Calculations on the (001) face of W4Ta2Ti in C2/m, #12 (t_film = 7.1 Å) with DFT-PBEsol yield a density of states within about 0.2 eV of the Fermi level of 1.017 states/eV per atom.
Calculations on the (001) surface of Sc2Se3 in Fddd (17.1 Å film) with N12 yield an ionization energy of 4.95 eV.
With r²SCAN+SOC, we obtain for the (110) face of Mo8Ta in I4/mmm, #139 (t_film = 6.7 Å) a density of states within about 0.2 eV of the Fermi level of 0.909 states/eV per atom.
Calculations on the (110) face of ZnHgSe2 in I-42d, #122 (t_film = 8.3 Å) with N12-SX yield a calculated smallest direct gap of 1.936 eV.
With DFT-r2SCAN, we obtain for Cs2AgAs in Cmcm a volume of 37.1 Å³/atom.
Calculations on the (11-20) face of lithium borocarbide (LiBC) in P6_3/mmc, #194 (t_film = 8.2 Å) with HSE06@PBE yield an electron affinity of 3.00 eV.
With DFT-HSE06, we obtain for the (11-20) face of Pt2RhRu5 in P3m1, #156 (t_film = 6.8 Å) a density of states within about 0.2 eV of the Fermi level of 0.807 states/eV per atom.
With vdW-DF-C09, we obtain for the (001) face of VCs2F4 in I4/mmm, #139 (t_film = 14.6 Å) (remark: not the ground state) an ionization energy of 0.43 eV.
Calculations on Se(O) (site 3 of 6) in δ′-strontium metasilicate (on 1 of 24 sublattice sites) with MS1 (remark: doubtful: it includes the strain energy of another functional's geometry) yield a substitution energy of 5.02 eV.
With HISS, we obtain for the (001) face of CrHfSi in Pnma, #62 (t_film = 11.7 Å) a density of states within about 0.2 eV of the Fermi level of 0.366 states/eV per atom.
Calculations on neutral V(Zn) (site 4 of 4) in Zn7MgO8 in C2, #5 (32 atoms per supercell, pure elements as reference) with r²SCAN+D3(BJ)-ATM yield a formation energy of 6.33 eV.
Calculations on In2Mg4AsPN8 in Pm, #6 with DFT-PBEsol yield a mean electronic relative permittivity of 5.266 and a long-wavelength refractive index (mean over directions) of 2.295.
Calculations on a neutral B interstitial in Ta5Nb2MoC8 in C2/m (32-atom cell, from the pure elements) with DFT-HSE06 (remark: doubtful: it includes the strain energy of another functional's geometry) yield a formation energy of 2.63 eV.
Experiment gives ScNbO4 (P2/c) an optical gap of 4.8 eV (from a fit with excitons, not a Tauc plot, at room temperature, by diffuse reflectance, on a powder). With DD-r²SCANH, we obtain for Fe(Sc) in scandium orthoniobate (ScNbO4) in C2/m, #12 (on 1 of 6 sublattice sites) a calculated widest gap near the Fermi level of 5.271 eV, a calculated gap between filled and empty levels of 5.271 eV, a net spin moment of the cell of 5 μB and a largest spin moment on one atom of 4.207 μB.
With DFT-r2SCAN, we obtain for InSc3Y2N6 in Pmm2, #25 a lattice constant a of 3.306 Å, a lattice constant b of 4.679 Å and a lattice constant c of 9.914 Å.
Calculations on the (110) face of half-Heusler NiTiGe (t_film = 7.9 Å) with r²SCAN+rVV10 yield a calculated smallest direct gap of 0.227 eV.